Calculated properties

crystal, symmetry, functional, remark, result, expt.
YMn6Ge6, "P6/mmm, no. 191", r2SCAN, -, maximum atomic magnetic moment μ_max 2.46 μ_B; magnetic polarization J 0.00 T; magnitude of the spin polarisation of the Fermi-level density of states 0.00 %; energy by which FM order is favored over the best competing order -18 meV per magnetic atom, "ordered moment 1.98 μB (for Mn, 2 K, neutron diffraction)"
Ca24Hf3RuO32, "Pm-3m, no. 221", r2SCAN, the magnetic order is undecided, maximum atomic magnetic moment μ_max 1.18 μ_B; magnetic polarization J 0.03 T; energy by which FM order is favored over the best competing order 0.0 meV per magnetic atom, -
U5O4S5, I4/mmm, r2SCAN, the magnetic order is undecided, maximum atomic magnetic moment μ_max 2.32 μ_B; magnetic polarization J 0.53 T; magnitude of the spin polarisation of the Fermi-level density of states 96 %, -
MnFe14Ga, "Pm-3m, no. 221", r2SCAN, -, maximum atomic magnetic moment μ_max 3.36 μ_B; magnetic polarization J 2.43 T; magnitude of the spin polarisation of the Fermi-level density of states 36 %; energy by which FM order is favored over the best competing order 18 meV per magnetic atom, -
Hf7RuO16, "P1, no. 1", r2SCAN, -, maximum atomic magnetic moment μ_max 1.11 μ_B; magnetic polarization J 0.00 T; energy by which FM order is favored over the best competing order -2 meV per magnetic atom, -
Ca8WMo15O32, "C2, no. 5", r²SCAN+U, -, maximum atomic magnetic moment μ_max 1.78 μ_B; magnetic polarization J 0.00 T; energy by which FM order is favored over the best competing order -85 meV per magnetic atom, -
Magnéli phase V6O11, -, r2SCAN, -, maximum atomic magnetic moment μ_max 1.26 μ_B; magnetic polarization J 0.55 T; magnitude of the spin polarisation of the Fermi-level density of states 100 %; energy by which FM order is favored over the best competing order 13 meV per magnetic atom, -
Ba8NiNb7O28, "Cm, no. 8", HSEsol, the magnetic order is undecided, maximum atomic magnetic moment μ_max 2.07 μ_B; magnetic polarization J 0.07 T, -